formula; symmetry; system; observed; theory; remark; result
Co4AgNiAl2; Cmmm; -; -; PBEsol; -; "electronic density of states near the Fermi level (within about 0.2 eV) 1.172 states/eV per atom; spin polarization around the Fermi energy -68.06 %; maximum site-projected spin moment 1.116 μB"
La2PtP2; P63/mmc; -; -; SevenNet-l3i5 (machine-learned potential); without LO-TO splitting; highest-frequency Γ mode without LO–TO splitting 223 1/cm
wurtz-stannite Cu2MgS4Si; -; -0.75% biaxial strain in the (100) plane; unstrained Cu2MgS4Si (Pmn21): volume 18.83 Å³/atom (293 K, diffraction); PBEsol; -; V/N 18 Å³ per atom
orthorhombic CrMn6Ta5; Immm, #71; -; -; MACE-MPA-0 (machine-learned potential); -; V/N 14 Å³ per atom
orthorhombic Br3NbO; Aem2, #39; on the lattice of VOBr3; -; r²SCAN+D3(BJ); -; "mean nearest-neighbor separation 2.180 Å; average first-shell bond length around the Nb site 1.775 Å"
triclinic C3H6Cl6Si3; P-1, #2; -; volume 17.37 Å³/atom (293 K, diffraction); HSE06+D3(BJ); -; V/N 17 Å³ per atom
triclinic Pt2Se8SnZr; P1, #1; +2% biaxial strain in the (001) plane, other dimensions held; -; r²SCANh; -; theoretical minimum direct band gap 1.567 eV
Pb2CrWO6; Fm-3m; +1.6% uniaxial strain along [110]; -; rMS-RPBEl; -; magnetic moment 0.2 μB/atom
RhMgIn3; Pm-3m; -; -; PBEsol+DMFT; -; "largest lasting magnetic moment of any d shell in the paramagnetic regime 0.022 μB; maximum short-time (τ = 0) d-shell moment 1.096 μB; quasiparticle mass enhancement 1.023"
rhombohedral In2LuMgPd4; R-3m, #166; -; -; rSCAN; -; electronic density of states near the Fermi level (within about 0.2 eV) 0.351 states/eV per atom
orthorhombic Br2CSe4; Pna21, #33; -0.75% uniaxial strain along [010]; -; HSE06+D3; -; "longest C–neighbour distance in the first coordination sphere 1.849 Å; average lateral strain 0.168 %"
triclinic C14H12O8S4; P-1, #2; +1.2% uniaxial strain along [100]; -; M06-2X; -; theoretical band gap 4.0 eV
Cd3AsCl3; Pm; -; -; PBEsol; -; formation energy per atom -0.7 eV per atom
rhombohedral AsBiSb6; R3m, #160; -; -; PET-OMat-S (machine-learned potential); -; formation energy per atom 0.0 eV per atom
trigonal Mo3S6Te2Ti; P3m1, #156; -1.6% biaxial strain in the (0001) plane; -; r²SCAN+D3(BJ); -; "electronic density of states near the Fermi level (within about 0.4 eV) 0.222 states/eV per atom; E_strained − E_unstrained 7.774 meV/atom; avg. in-plane stress (+ = tension) -3.919 GPa"
orthorhombic CrO3Y; Pnma, #62; +1.6% uniaxial strain along [100], other dimensions held; -; r²SCAN+rVV10; not the ground state; magnetic moment 0.6 μB/atom
rhombohedral AlCrGaInO6; R3, #146; spins up-up-down; -; HSE06; -; "maximum site-projected spin moment 2.427 μB; relative energy (ferromagnetic start = 0) -0.375 meV per Cr atom"
tetragonal Cs2H5In; P4/mmm, #123; -1% uniaxial strain along [110]; -; PBEsol; -; "mh* (harmonic average over directions) 0.661 m_0; E_strained − E_unstrained 0.170 meV/atom; uniaxial stress σ (positive in tension) -0.156 GPa"
orthorhombic AlC2Hf7N2; Pmm2, #25; +1.5% biaxial strain in the (001) plane; -; r²SCAN-L; -; electronic density of states near the Fermi level (within about 0.4 eV) 0.484 states/eV per atom
BaCaTaNbO6; F-43m; on the lattice of BaSrTaNbO6; -; SCAN+rVV10; -; electronic density of states near the Fermi level (within about 0.2 eV) 0.262 states/eV per atom
monoclinic CrPS2; C2/m, #12; -; -; r²SCAN+rVV10; -; magnetic moment 0.0 μB/atom
MgZnSSe; R3m; +1% biaxial strain in the (10-10) plane; -; PBEsol; -; theoretical band gap 1.8 eV
monoclinic I4SrV; P2/m, #10; -; -; rev-vdW-DF2; -; K0 15 GPa
tetragonal AgAu5Sb; P4/mmm, #123; -3% biaxial strain in the (100) plane; -; r2SCAN; -; "electronic density of states near the Fermi level (within about 0.2 eV) 0.359 states/eV per atom; E_strained − E_unstrained 8.653 meV/atom; avg. in-plane stress (+ = tension) -2.646 GPa"
Ti4Mn3Ru; Pmmm; -0.8% biaxial strain in the (001) plane; -; PBEsol; -; "longest Ru–neighbour distance in the first coordination sphere 2.622 Å; strain perpendicular to the (001) plane 0.824 %"
rhombohedral Hg4MgSe2Te3; R3m, #160; -; -; MACE-MPA-0 (machine-learned potential); -; "isotropic shear modulus μ (Hill approximation) 14.19 GPa; aggregate Young's modulus Y (VRH) 37.66 GPa; C11 61.46 GPa; C12 28.18 GPa; C13 21.49 GPa; C33 62.20 GPa"
monoclinic Ba2Se3SiTe; P21/m, #11; -; -; PBEsol; -; formation energy per atom -1.4 eV per atom
tetragonal CuGa3La; I4mm, #107; +2% uniaxial strain along [110]; -; MACE-MPA-0 (machine-learned potential); -; "E_strained − E_unstrained 1.979 meV/atom; uniaxial stress σ (positive in tension) 1.592 GPa"
tetragonal Al2Fe2PtRhTi2; P-4m2, #115; -; -; HSE06; doubtful: it includes the strain energy of another functional's geometry; formation energy per atom -0.7 eV per atom
tetragonal FeIn3; P42/mnm, #136; -; -; SevenNet-0 (machine-learned potential); doubtful: it relaxed to a cell whose proportions differ from the given one's by over 8%; "isotropic shear modulus μ (Hill approximation) 14.50 GPa; aggregate Young's modulus Y (VRH) 40.14 GPa; C11 80.00 GPa; C12 55.06 GPa; C13 47.02 GPa; C33 66.78 GPa"
trigonal O6S2Sc6Se; P-31m, #162; -; -; LAK; doubtful: it includes the strain energy of another functional's geometry; formation energy per atom -3.3 eV per atom
monoclinic AlAs2In6Sb5; Cm, #8; -; -; SevenNet-0 (machine-learned potential); -; Debye temperature (elastic) 167.4 K